Calculated properties

We ran OFR2 on AgPb2PdPt4 [C2/m] (with the lattice vectors of Pt4AgPdGe2) and found that its electronic DOS in a window of about ±0.2 eV centered on the Fermi energy is 0.326 states/eV per atom. When PtS4Sn [P-4m2] is calculated with PET-OMat-S (machine-learned potential), the lowest q = 0 optical phonon frequency ν_opt (minus sign if imaginary) is 49.89 cm⁻¹. We ran DFT-LDA on VRh3 [Pm-3m] (+0.8% biaxial strain in the (111) plane) and found that its V/N is 13.1 Å³ per atom. In experiments on unstrained VRh3 (Pm-3m), the volume is 13.66 Å³/atom (diffraction). We ran HSE06 hybrid DFT on SrSnS2 [R-3m] (remark: doubtful: it includes the strain energy of another functional's geometry) and found that its ΔH_f is -1.30 eV/atom. When Ga4SSe3 [P63mc] is calculated with AK13, the hole effective mass (harmonic mean over directions) is 0.614 mₑ. When Hg2SeTe [I212121] is calculated with DFT (PBEsol), the energy per atom referenced to the I-42m atomic arrangement is -0.534 meV atom⁻¹. When ZrTa7C4 [Pm] is calculated with PET-MAD-S 1.6 (machine-learned potential), the V/N is 14.1 Å³ per atom. We ran r2SCAN meta-GGA on CsI3Ta [P63/mmc] (remark: doubtful: the k-mesh, or the interpolation on it, may be too coarse) and found that its electronic DOS in a window of about ±0.2 eV centered on the Fermi energy is 0.335 states/eV per atom.